Within BLYP, rhombohedral chromium(III) fluoride (R-3c) is found to have an enthalpy of formation of -2.81 eV/atom. Experiment gives it a formation enthalpy of -266 kcal/mol (298 K).
Within an optimally tuned hybrid with spin-orbit coupling, orthorhombic BaLa<sub>2</sub>In<sub>2</sub>Se<sub>7</sub> (Pbam) (geometry: r2SCAN-rVV10) is found to have a calculated lowest direct bandgap of 1.76 eV.
Within r²SCANh, Cr2AlC MAX phase (P63/mmc) is found to have a volume of 11.4 Å^3/atom.
cubic BTO (Pm-3m) was studied in r²SCAN+D4, where its calculated lowest direct bandgap equals 2.29 eV. Measurements on it find a band gap of 3.41 eV (thermal gap from high-temperature equilibrium conductivity (above 600 C), conductivity minimum vs PO2).
rhodochrosite (MnCO3) (R-3c) was studied in PET-OMATPES (a learned potential that was trained on r²SCAN), at its own relaxed structure and not DFT's, where its volume equals 10.2 Å^3/atom. Experimentally, it has a volume of 10.28 Å³/atom (diffraction).
Within PBEsol-1/2, elpasolite cesium silver bismuth bromide (geometry: r2SCAN-rVV10) is found to have a calculated lowest direct bandgap of 3.45 eV. In experiments on Cs2AgBiBr6 (Fm-3m), the smallest direct gap is 2.5 eV (film, optical absorption).
dwornikite (NiSO<sub>4</sub>·H<sub>2</sub>O) was studied in revPBE, where its site-resolved spin magnetic moment of Ni equals 1.61 μB.
B6O (R-3m) was studied in SCAN, where its elastic stiffness c33 equals 493 GPa, its elastic stiffness c44 equals 188 GPa and its elastic stiffness c66 equals 243 GPa.
Within vdW-DF-cx, cubic GdIr<sub>2</sub> (Fd-3m) is found to have an enthalpy of formation of -0.78 eV/atom. Measurements on it find a formation enthalpy of -210 kJ/mol, or -0.71 eV/atom (powder, direct synthesis calorimetry).
marcasite-type iron diselenide was studied in PBE0, where its effective isotropic shear modulus μ equals 99.2 GPa, its Young's modulus (isotropic average) equals 228 GPa, its orientation-averaged Poisson's ratio equals 0.149, its elastic stiffness c11 equals 251 GPa, its elastic stiffness c12 equals 31.2 GPa and its elastic stiffness c13 equals 62.0 GPa.
La2O2Te (I4/mmm) was studied in BEEF-vdW, where its enthalpy of formation equals -3.04 eV/atom.
AgVO2(IO3)2 (Pccn) was studied in HSE06, where its calculated lowest direct bandgap equals 3.02 eV.
tetragonal strontium carbide was studied in r²SCAN0, where its cell parameter a equals 4.096 Å and its c equals 6.792 Å. As measured, SrC2 (I4/mmm) has a = 4.11, c = 6.68 Å (tetragonal).
Within RPBE, monoclinic copper germanium sulfide (Cc) is found to have an effective isotropic shear modulus μ of 31.7 GPa, a Young's modulus (isotropic average) of 81.2 GPa, an orientation-averaged Poisson's ratio of 0.282, an elastic stiffness c11 of 116 GPa, an elastic stiffness c12 of 39.8 GPa and an elastic stiffness c13 of 32.6 GPa.
Within r²SCAN+D4, ZnSeO3 (Pbca) is found to have an enthalpy of formation of -1.23 eV/atom. In the lab, ZnSeO3 (α) shows a formation enthalpy of -636.8 kJ/mol (single crystal, 298.15 K, solution calorimetry).
B1 ytterbium arsenide was studied in B3LYP, where its volume equals 26.5 Å^3/atom. Measurements on it find a volume of 23.12 Å³/atom (diffraction).
trigonal Pt<sub>2</sub>Al<sub>3</sub> (P-3m1) was studied in MACE-MPA-0 (a learned potential that was trained on PBE), at its own relaxed structure and not DFT's, where its volume equals 16.2 Å^3/atom.
Within rVV10, tetragonal tetraberyllium boride (P4/nmm) is found to have an elastic stiffness c33 of 315 GPa, an elastic stiffness c44 of 177 GPa and an elastic stiffness c66 of 106 GPa.
Within rev-vdW-DF2, tenorite (cupric oxide) is found to have a calculated bandgap of 0.00 eV.
tetragonal Tl<sub>2</sub>TeBr<sub>6</sub> (P4/mnc) (geometry: r2SCAN-rVV10) was studied in QSGW, where its calculated bandgap equals 3.70 eV. As measured, it has an optical gap of 2.06 eV (optical).
orthorhombic antimony triselenide was studied in LAK, where its calculated lowest direct bandgap equals 1.35 eV. As measured, Sb2Se3 (Pnma) has a smallest direct gap of 1.17 eV (orthorhombic, 298 K).
Within RPA, FeSi-type chromium monosilicide (geometry optimized with r2SCAN) is found to have an enthalpy of formation of -0.20 eV/atom. In experiments on it, the formation enthalpy is -60.41 kJ/mol (298.15 K).
Within PBEsol, pyrite-type SiP2 (Pa-3) is found to have an enthalpy of formation of -0.21 eV/atom.
chalcopyrite cadmium tin arsenide was studied in r²SCANh, where its calculated bandgap equals 0.36 eV. Experimentally, it has a band gap of 0.26 eV (chalcopyrite, 298 K).